First-principles data

crystal	symmetry	system	method	remark	result	observed
Ga4AlAs3PSb	Cm	-	PBEsol	-	harmonic average of the effective mass of holes over crystal directions 0.274 m₀; formation energy referenced to the Cm phases of Ga₄AlAs₄Sb and Ga₄AlP₄Sb -1.437 meV per atom	-
K3RbTa4O12	C2	-	SevenNet-l3i5 (machine-learned potential)	-	K0 68 GPa	-
RuNiSi₄	P4/mmm	-	MACE-MPA-0 (machine-learned potential)	doubtful: it relaxed to a cell whose proportions differ from the given one's by over 8%	K0 168 GPa	-
SnSi2Ge3	Pmn21	(100) surface, 4.0 Å film, hydrogen-capped	HSE06	-	VBM depth below vacuum 5.41 eV	-
fcc cobalt	-	-	WC	-	total magnetic moment per atom 1.59 Bohr magnetons per atom	saturation moment per atom = 1.75 μB (fcc, 0 K)
vacancy-ordered double perovskite cesium platinum iodide	-	-	PBEsol	-	electron effective mass m* 0.32 m₀	-
Ge₂PBr	-	free-standing 2D crystal	r2SCAN	-	VBM depth below vacuum 5.53 eV	-
PtPdGeSi(010) slab	Pmc2₁	film thickness 18.3 Å	PBEsol	-	surface energy 1.75 J/m²	-
wolframite-type ScNbO4	P2/c	(001) surface, 5.1 Å film	PBEsol	-	electron affinity (EA) 4.07 eV	-
ZrSnS4	C2/m	-	LDA	-	density of electronic states g(E) within roughly 0.2 eV on either side of the Fermi level 0.124 states/eV per atom	-
Hf₂SnSiO₈	I4̄m2	-	r2SCAN	-	formation enthalpy -2.97 eV/atom	-
Bi₂Te₃ (bismuth telluride)	R3̄m	free-standing 2D crystal, 1L	PBE+D3(BJ)	-	VBM depth below vacuum 5.36 eV	Bi2Te3 (R-3m): ionisation energy = 5.3 eV (photoemission threshold)
rhombohedral germanium selenide(112̄0) slab	-	film thickness 9.8 Å	PBEsol	-	VBM depth below vacuum 4.74 eV	GeSe (orthorhombic (GeS-type, Pnma)): ionisation energy = 5.47 eV (photoemission)
PdPtGe	P1	Si substituting for Ge (site 1 of 3), 1 in 9	r2SCAN	-	energy of substitution -0.66 eV	-
arsenolamprite (arsenic)	-	free-standing 2D crystal, 3-layer	optB88-vdW	-	VBM depth below vacuum 4.68 eV	-
Sr₂ZrTiO₆(100) slab	I4/m	film thickness 8.5 Å	r2SCAN	-	surface energy 1.23 J/m²	-
TiMoN₂	P6̄m2	neutral molybdenum vacancy, 36-atom host supercell	LDA	-	density of electronic states g(E) within roughly 0.4 eV on either side of the Fermi level 0.444 states/eV per atom	-
B₂NP	P3m1	-	PBEsol	-	cell length a 2.876 angstrom; unit-cell edge length c 4.853 angstrom; density ρ 3.183 g cm⁻³; mean nearest-neighbor separation 1.689 angstrom; minimum atomic pair distance r_min 1.590 angstrom	-
BiSbSe₂I₂	Pmn2₁	tellurium substituting for selenium (next to 1 Bi and 2 Sb), 1 of 8 replaced	PET-OMat-S+D3(BJ) (machine-learned potential)	-	energy of substitution 0.34 eV	-
W₂Si₃Ge(010) slab	Amm2	film thickness 6.9 Å	PBE	doubtful	density of electronic states g(E) within roughly 0.2 eV on either side of the Fermi level 0.647 states/eV per atom	-
TaWSe₄	C2/m	-	PBE+D3(BJ)	-	volume per atom 20.5 Å³/atom	-
Ti₅Te₄(001) slab	I4/m	film thickness 5.6 Å	optB88-vdW	-	density of electronic states g(E) within roughly 0.2 eV on either side of the Fermi level 1.005 states/eV per atom	-
4H-silicon carbide(101̄0) slab	-	H-passivated thin film, t = 10.7 Å	HSE06@PBE	-	electron affinity (EA) 2.03 eV	-
O1-cobalt dioxide	P3̄m1	free-standing 2D crystal, 2-layer	LDA	-	work function φ 7.95 eV	-